formula; symmetry; system; experimental value; theory; remark; result
orthorhombic Al4PtCo5La2; Cmmm, No. 65; -; -; DFT-PBEsol; -; V/N 15.4 Å³/atom
tetragonal CuIr2Ta; I4/mmm, No. 139; -; -; revTPSS; doubtful: it includes the strain energy of another functional's geometry; heat of formation -0.42 eV per atom
Ba2SrSb2; P-3m1; -; -; PET-OMat-S+D3(BJ) (machine-learned potential); -; "min. optical phonon freq. at Γ (imag. as negative) 55.76 cm-1; κl,avg (300 K) 1.017 W/mK; lattice thermal conductivity perpendicular to the c axis at 300 K 0.966 W/mK; c-axis lattice thermal conductivity at 300 K 1.118 W/mK; lattice thermal conductivity (κxx + κyy + κzz)/3 at 300 K with one isotope per element 1.018 W/mK"
wurtzite-derived Mg2PN3; -; uniaxially strained by +0.5% along [001]; unstrained Mg2PN3 (Cmc21): volume = 10.87 Å³/atom (diffraction); DFT-r2SCAN; -; V/N 10.8 Å³/atom
orthorhombic barium zincate (BaZnO2); Cmcm, No. 63; +2% (010) biaxial strain; -; DD-r2SCANH; -; calculated lowest direct bandgap 4.814 eV
cubic Ba3GeN; Pm-3m, No. 221; -; -; vdW-DF2; -; heat of formation -0.55 eV per atom
trigonal ScGeTe3; P-31m, No. 162; -; -; SevenNet-0+D3(BJ) (machine-learned potential); without LO-TO splitting; top zone-centre optical mode 218 cm-1
CdSnSe2; C2/m; -; -; DFT-PBEsol; -; calculated band gap 0.00 eV
TlPbI3; R-3; -; -; DFT-HSE06; -; "single-crystal elastic constant C13 11.03 GPa; single-crystal elastic constant C33 15.83 GPa; single-crystal elastic constant C44 4.47 GPa; Poisson's ratio from the Hill-averaged bulk and shear moduli 0.391; longitudinal sound velocity vl (polycrystalline) 1.759 km/s; transverse sound velocity vt of the polycrystalline aggregate 0.745 km/s"
tetragonal CuAgAsO4; I-4, No. 82; -; -; DFT-PBEsol; -; bulk modulus 66 GPa
tetragonal TaLiN2; I-42d, No. 122; -; -; DFT-PBEsol; doubtful; hole effective mass (harmonic mean over directions) 1.567 m_0
hexagonal Mo2SnWS8; P-6m2, No. 187; -; -; rVV10; -; bulk modulus 54 GPa
orthorhombic ordered Sn0.5Si0.5HfO4; Cmmm, No. 65; lattice fixed to that of SnGe2SiO8; -; DFT-HSE06; -; calculated lowest direct bandgap 4.172 eV
WSe3; Pm-3m; +2.4% biaxial strain in the (001) plane, other dimensions held; -; SOGGA11; -; avg. in-plane stress (+ = tension) 4.016 GPa
hexagonal Ti2CSi; P6_3/mmc, No. 194; +1% (0001) biaxial strain; -; DFT-PBEsol; without LO-TO splitting; top zone-centre optical mode 637 cm-1
MoRu3RhAl3; Amm2; -; -; OFR2; -; heat of formation -0.61 eV per atom
stannite copper cadmium tin sulfide; -; -; band gap = 1.41 eV; r2SCAN+D3(BJ)+SOC; -; calculated band gap 0.31 eV
orthorhombic GeGa2O4; Ama2, No. 40; -; -; r2SCAN+rVV10; -; heat of formation -1.79 eV per atom
monoclinic SnSi6C; Pm, No. 6; -2.25% (100) biaxial strain; -; PET-OMat-S (machine-learned potential); -; V/N 18.1 Å³/atom
trigonal WTa5; P-3m1, No. 164; at 8 GPa; -; DFT-HSE06; without LO-TO splitting; top zone-centre optical mode 188 cm-1
tetragonal InCu3; I4/mmm, No. 139; -; -; TM; -; heat of formation -0.01 eV per atom
Mo3Rh5; Amm2; -; -; HSE12; doubtful: the average over energy may be far from the value at the Fermi level itself, and can even change the other way; DOS within ~0.2 eV of EF 0.386 states/eV per atom
orthorhombic ordered MgZn0.5Cd0.5PtO4; Imm2, No. 44; uniaxially strained by +0.5% along [010]; -; vdW-DF-cx; -; calculated band gap 0.95 eV
cubic MgPt3; Pm-3m, No. 221; -; MgPt3 (P4/mmm): volume = 14.00 Å³/atom (diffraction); MACE-MPA-0 (machine-learned potential); -; V/N 15.5 Å³/atom